DFT results

When SrTiO3 (P4mm) (+1.6% biaxial (001) strain at constant perpendicular cell length) is calculated with DFT (PBEsol) (remark: without LO-TO splitting), the highest zone-center phonon frequency is 529 cm-1. Experiment gives unstrained SrTiO3 (cubic perovskite, Pm-3m) a highest zone-centre phonon of 546.1 cm⁻¹ (single crystal, 300 K, FTIR reflectivity). We ran DFT (PBEsol) on TaP (P-6m2) (remark: without LO-TO splitting) and found that its highest zone-center phonon frequency is 368 cm-1. Measurements on TaP (I41md) find a highest zone-centre phonon of 411 cm⁻¹ (single crystal, Raman at room temperature).